* tetragonal Hf₃Ge (hafnium germanide) (space group P4₂/n), (210) slab: DFT-r2SCAN surface energy 2.02 J/m2
* monoclinic AgAlSSe (space group Cc): r²SCANh formation energy -0.87 eV/atom
* cubic intermetallic DyTl (space group Pm3̄m), compare: structure: DFT (LDA) (remark: 4f levels left out) volume in LDA 24.83 Å³ per atom, formation energy in LDA -0.462 eV per atom [lab value: volume 26.22 Å³/atom (diffraction)]
* tetragonal As₄CdSi₂Zn (space group I4̄), (110) slab: HSE06, as a correction to r²SCAN electron affinity by HSE06 3.71 eV, ionisation energy by HSE06 at the most stable face 5.41 eV
* Ca3Bi2O (space group Pbam), (110) surface: r²SCAN+rVV10 work function 3.81 eV
* Cu3NbO4 (space group I-42m), (110) surface: DFT-r2SCAN ionization potential 5.55 eV
* orthorhombic intermetallic VMnGa₅ (space group Cmmm): DFT-r2SCAN largest atomic moment 3.01 μB, magnetisation 0.33 T, size of the spin polarisation at Fermi level 16 %, lead of parallel spins over the best other order 10 meV per magnetic atom
* cubic intermetallic Nb₃W (space group Fm3̄m), (110) slab: r²SCAN+rVV10 work function 4.69 eV
* pyrochlore Ho₂Mn₂O₇: DFT-r2SCAN (remark: 4f moments left out) largest atomic moment 2.58 μB, magnetisation 0.58 T, lead of parallel spins over the best other order 1 meV per magnetic atom [lab value: saturation moment per atom 1.127 μB (powder, SQUID saturation magnetisation at 5 K)]
* MgIrO4 (space group Cmmm): DFT-r2SCAN volume 10.8 Å³/atom
* double perovskite strontium zinc tungstate (space group P2₁/c): DFT-HSE06 theoretical least direct gap 4.78 eV, theoretical band gap with spin-orbit coupling 4.50 eV
* tetragonal intermetallic Zr₂Be₂In (space group P4/mbm), (211) slab: DFT-r2SCAN work function 4.11 eV
* La3Zn2Sn2 (space group Immm): r²SCAN+rVV10 volume 28.2 Å³/atom
* tetragonal In₄PSb₃ (space group I4̄2m): r²SCAN+rVV10 density 5.53 g/cm³, energy above competing phases 19 meV/atom, cohesive energy 3.03 eV/atom
* triclinic Pd₁₅ReSe₃₂ (palladium rhenium selenide) (space group P1̄): DFT-r2SCAN bulk modulus 55 GPa
* Ag3BiSe4 (space group I-42m), (114) surface: r²SCAN+rVV10 (remark: perhaps lowered by a distortion) surface energy 0.34 J/m2